| crystal | symmetry | functional | volume per atom [Å^3/atom] | measured |
|---|---|---|---|---|
| Ba₂GeSe₅ | P2₁/c | r2SCAN+rVV10 | 29 | - |
| K₂NpPuN₄ | P2/m | r²SCAN | 17 | - |
| Cs₂MnO₄ | Pnma | r2SCAN+U | 21 | volume = 20.99 Å³/atom (diffraction) |
| RhPtZn₆ | Fmmm | r²SCAN | 14 | - |
| Mg2Pd5Au | I4/mmm | r²SCAN | 16 | - |
| Sr₂Pt₄P₃ | I-4m2 | r²SCAN | 19 | - |
| Gd₄OsCl₄ | C2/c | r2SCAN+rVV10 | 27 | - |
| K₂TlUS₄ | P2/m | r2SCAN+rVV10 | 28 | - |
| Zr₄VN₄ | I4/m | r²SCAN | 13 | - |
| Sr₃Zn₃Ga₈ | C2/m | r²SCAN | 21 | - |
| Ba₂CuZnO₄ | P4/mmm | r2SCAN+U | 18 | - |
| Co₃PdSb₈ | P2/m | r²SCAN | 21 | - |